DFT results

## TaNbRu2Co4 (Pmm2, no. 25)
MACE-MPA-0 (machine-learned potential) results
average volume per atom: 13.1 A^3/atom

## HfTiAg (P4/mmm, no. 123)
r²SCAN results
average volume per atom: 18.7 A^3/atom

## Ca2BiI (R-3m, no. 166)
r²SCAN results
average volume per atom: 36.0 A^3/atom

## Cs5AuCl4 (C2/m, no. 12)
HSE results
average volume per atom: 45.0 A^3/atom

## KYZnCl6 (P312)
BEEF-vdW results
average volume per atom: 30.0 A^3/atom

## MgScNO (Pbcm, no. 57), pressurized to 6 GPa
HSE results
average volume per atom: 11.9 A^3/atom

## TaRu2Al5 (I4/mmm, no. 139)
HISS results
average volume per atom: 14.7 A^3/atom

## C7H7NO2S4 (P2_1/c, no. 14), pressurized to 1 GPa
r2SCAN+D4 results
average volume per atom: 11.2 A^3/atom
lab value: C7H7NO2S4 (P21/c) at ambient pressure: volume 11.97 Å³/atom (100 K, diffraction)

## DyCuPb (P4/nmm, no. 129)
GGA-PBEsol results
average volume per atom: 24.7 A^3/atom

## C22H19NOSe (P1, no. 1), pressurized to 1 GPa
r2SCAN+D3(BJ) results
average volume per atom: 9.3 A^3/atom
lab value: C22H19NOSe (P1) at ambient pressure: volume 10.32 Å³/atom (100 K, diffraction)

## Ti5Pt3Ni2Ge5 (C2, no. 5), pressurized to 10 GPa
SOGGA results
average volume per atom: 15.3 A^3/atom

## Si2C3 (Imm2, no. 44)
rev-vdW-DF2 results
average volume per atom: 10.4 A^3/atom

## Au2In3Sb2 (Fmm2, no. 42)
SevenNet-0 (machine-learned potential) results
remark: doubtful: it relaxed to a cell whose proportions differ from the given one's by over 8%
average volume per atom: 25.0 A^3/atom

## PtPdSi2 (P2_1/m, no. 11), under biaxial strain of -1% in the (100) plane
r²SCAN results
average volume per atom: 14.8 A^3/atom

## Ca2MoO5 (C2)
GGA-PBEsol results
average volume per atom: 14.8 A^3/atom

## Ta5VRhNi (P1)
PET-OMat-S (machine-learned potential) results
average volume per atom: 16.3 A^3/atom

## CoNiAl2 (P4/mmm, no. 123)
HSE results
average volume per atom: 11.5 A^3/atom

## Mg3P2 (C2/m, no. 12)
SOGGA11 results
average volume per atom: 20.6 A^3/atom
lab value: Mg3P2 (Pn-3m): volume 20.75 Å³/atom (diffraction)

## FeCSi (C2/m), spins alternating (010) planes
r²SCAN results
average volume per atom: 9.5 A^3/atom

## AuIn (Pnma, no. 62)
r²SCAN results
average volume per atom: 21.3 A^3/atom

## Sr4Zn3Ga (Pmm2)
HSE results
average volume per atom: 32.5 A^3/atom

## Zr2CrWN4 (C2/m)
GGA-PBEsol results
average volume per atom: 10.4 A^3/atom

## Ca4Sb2S (I-42d), +0.5% biaxial strain in the (001) plane
GGA-PBEsol results
average volume per atom: 27.6 A^3/atom

## Ti5Co (P4/mmm, no. 123)
GGA-PBEsol results
average volume per atom: 15.2 A^3/atom

## Hf4C2AsS (P-6m2), +0.5% uniaxial strain along [0001]
r²SCAN results
average volume per atom: 15.3 A^3/atom

## W2CoAl3 (R-3m), +3% biaxial strain in the (0001) plane
GGA-PBEsol results
average volume per atom: 14.1 A^3/atom

## FrKScAgCl6 (F-43m, no. 216)
GGA-PBEsol results
average volume per atom: 27.2 A^3/atom

## GeIrF6 (R-3, no. 148)
GGA-PBEsol results
remark: doubtful: this method may have relaxed the cell to another structure than the given one
average volume per atom: 13.4 A^3/atom

## Hg3ZnS4 (Amm2), Imm2 order
Stillinger-Weber (force field) results
average volume per atom: 23.7 A^3/atom

## Sn5S4Se6 (C2/m, no. 12)
r2SCAN+D3(BJ) results
average volume per atom: 25.0 A^3/atom

## InGa3Al4As8 (C2, no. 5), pressurized to 1.5 GPa
r²SCAN results
average volume per atom: 23.0 A^3/atom

## TiSOCl6 (P-1, no. 2), under biaxial strain of -2% in the (001) plane
r2SCAN+D3(BJ) results
average volume per atom: 23.8 A^3/atom